Compound  Symmetry  Case  Functional  Remark  Result  experiment
h-scandium mononitride  -  -  GW (G0W0 from PBE)  -  calculated smallest direct gap 2.138 eV  ScN (rock-salt, Fm-3m): smallest direct gap 2.1 eV
rock salt silver(I) fluoride  -  -  DFT (PBE)  -  volume 15.8 Å³/atom  volume 14.89 Å³/atom (diffraction)
Ti$_{4}$O$_{5}$  I4/m  at 6 GPa  DFT (PBE)  -  lattice constant a 6.571 Å; lattice constant c 4.140 Å; density 5.043 g/cm³; mean distance to the nearest neighbour 2.029 Å; shortest distance from Ti to its first shell of neighbours 1.997 Å; longest distance from Ti to its first shell of neighbours 2.134 Å  TiO1.25 (I4/m) at ambient pressure: a = 6.594 Å (ordered tetragonal superstructure, long annealed at 700 and 400 C)
2H-tungsten diselenide  -  -3% biaxial strain in the (0001) plane  PBE+D3(BJ)  -  lowest optical phonon at the zone centre (negative if imaginary) 28.19 cm⁻¹; mean electronic relative permittivity 13.25  -
AgNiAl  R3m  -  r2SCAN meta-GGA  -  calculated band gap 0.00 eV  -
Sn$_{2}$Hg$_{3}$Se$_{4}$Te  I4mm  -  DFT-LDA  -  volume 24.5 Å³/atom  -
PtCu3Al8  C222  -3% biaxial strain in the (100) plane  DFT (PBEsol)  -  lattice constant a 5.042 Å; lattice constant b 8.227 Å; lattice constant c 8.335 Å; density 5.778 g/cm³; mean distance to the nearest neighbour 2.518 Å; shortest distance from Cu to its first shell of neighbours 2.511 Å  -
BaSrZr$_{2}$O$_{6}$  Amm2  -  DFT (PBEsol)  -  longest distance from Sr to its first shell of neighbours 3.205 Å  -
half-Heusler MgCuBi  -  +2.25% biaxial strain in the (110) plane, other dimensions held  PET-OMAD-S (machine-learned potential)  -  lowest optical phonon at the zone centre (negative if imaginary) 121.9 cm⁻¹  -
Zintl phase sodium thallide  -  +1% biaxial strain in the (110) plane  DFT (PBE)  -  density 6.559 g/cm³; mean distance to the nearest neighbour 3.324 Å; shortest distance from Tl to its first shell of neighbours 3.322 Å; longest distance from Tl to its first shell of neighbours 3.365 Å; strain normal to the (110) plane -0.629 %  -
CoZnO$_{2}$  Cm  -3% biaxial strain in the (001) plane  DFT (PBE)  -  density of states within about 0.4 eV of the Fermi level 0.420 states/eV per atom; spin polarisation near the Fermi level -92.08 %; largest spin moment on one atom 2.342 μB  -
Li$_{3}$Zn  Fm$\bar{3}$m  -  PBE+D4  -  elastic constant C44 21.41 GPa; Poisson's ratio (Hill average) 0.322  -
cubic zirconium dioxide  -  -  DFT (PBEsol)  without LO-TO splitting  highest zone-center phonon 566 cm-1  ZrO2 (monoclinic, P21/c): highest zone-centre phonon 753 cm⁻¹ (powder, Raman spectroscopy)
Sn$_{2}$Si$_{5}$Ge$_{7}$  Imm2  Imm2 order with 48% unlike pairs  PET-OMAD-S (machine-learned potential)  -  formation energy 0.04 eV/atom  -
ZrSe$_{2}$ (zirconium diselenide)  -  freestanding sheet  r2SCAN meta-GGA  -  calculated band gap 0.90 eV  -
In2AlSb2As  P3m1  -  DFT-LDA  -  volume 29.8 Å³/atom  -